frankdicksonite (BaF2): theory against experiment

Highest zone-center phonon (calculated without LO-TO splitting): calculated: RPBE 215 cm⁻¹; B3LYP 234 cm⁻¹; HSE 237 cm⁻¹; rVV10 247 cm⁻¹; DFT-LDA 256 cm⁻¹; GGA-PBEsol 242.8 cm⁻¹; SCAN 248 cm⁻¹; PBE0 237 cm⁻¹; HSE06+D3 248 cm⁻¹; GGA-PBE 230.9 cm⁻¹; HSEsol 246 cm⁻¹; LAK 250 cm⁻¹; r²SCAN 243 cm⁻¹; PBE+D3 238.1 cm⁻¹ | expt.: 240.9 cm⁻¹ (fluorite, single crystal, 300 K, Raman spectroscopy)
C12: calculated: r²SCAN 44.58 GPa; DFT-LDA 55.24 GPa; r2SCAN+D4 45.6 GPa; WC 43.92 GPa; HSE 40.1 GPa; HSE06+D3 44.8 GPa; PET-MAD-S 1.6 (machine-learned potential) 43.86 GPa; r2SCAN0 45.8 GPa; SCAN 46 GPa; PET-OMAD-S (machine-learned potential) 49.42 GPa; HSEsol 46.5 GPa; PBE0 40.5 GPa; GGA-PBEsol 45.42 GPa; optB88-vdW 43.9 GPa | expt.: 40 GPa (300 K); 41.57 GPa (single crystal, 298 K); 41.8 GPa (single crystal, 298 K)
Electronic dielectric constant: calculated: GGA-PBE 2.329; r2SCAN with spin-orbit coupling, by independent particles and with the shift to HSE06's gap, on the r2SCAN structure 2.26; r2SCAN+D3 2.28; GGA-PBEsol 2.405; r2SCANh 2.22; PW91 2.317; RPBE 2.27; r²SCAN 2.27; HSE06+D3 2.22; PBE0 2.19; HSE 2.2; DFT-LDA 2.372; r2SCAN with independent particles and HSE06's gap, on the r2SCAN structure 2.26; r2SCAN0 2.16 | expt.: 2.15 (fluorite, 298 K); 2.157 (fluorite, 80 K)
Lattice thermal conductivity at 300 K: calculated: PET-MAD-S 1.6 (machine-learned potential) 8.308 W/(m K); PET-OMAD-S (machine-learned potential) 5.498 W/(m K); PET-MAD-S 1.6+D3(BJ) (machine-learned potential) 9.347 W/(m K); Boltzmann equation in r2SCAN 7.97 W/(m K); PET-OMAD-S+D3(BJ) (machine-learned potential) 7.139 W/(m K); GGA-PBEsol 6.682 W/(m K); r²SCAN 8.163 W/(m K); Boltzmann equation in the hybrid HSE06, by the Boltzmann equation in HSE06 5.27 W/(m K); PET-OMat-S+D3(BJ) (machine-learned potential) 6.92 W/(m K); PET-OMat-S (machine-learned potential) 5.163 W/(m K) | expt.: 0.109 W/(cm K), or 10.9 W/(m K) (thermal conductivity, single crystal, 305 K); 11.7 W/(m K) (thermal conductivity, cubic, 286 K); 11.72 W/(m K) (thermal conductivity, single crystal)
Cohesive energy: calculated: diffusion Monte Carlo, on the r2SCAN structure 5.37 eV/atom; AFQMC on cohesion (with the RPA's size correction) 5.359 eV/atom; diffusion Monte Carlo on cohesion (with LDA's fixed nodes) 5.4 eV/atom; AFQMC, on the r2SCAN structure 5.36 eV/atom; r²SCAN 5.45 eV/atom; GGA-PBE 5.29 eV/atom; r2SCAN+rVV10 5.56 eV/atom; RPA, on the r2SCAN structure 5.21 eV/atom; the RPA on formation and cohesion (on r2SCAN's orbitals) 5.21 eV/atom | expt.: 5.31 eV per atom (heats of formation); 5.297 eV per atom; 366.7 kcal/mol, or 5.301 eV per atom; 1533 kJ/mol, or 5.296 eV per atom (atomization energy of the solid, per formula unit)
Grüneisen parameter at 300 K: calculated: r2SCAN, quasi-harmonic to first order 1.65; r²SCAN 1.65; GGA-PBEsol 1.696; DFT-LDA 1.578; PET-OMAD-S (machine-learned potential) 1.903 | expt.: 1.57 (CaF2 structure, thermodynamic); 1.8 (298 K)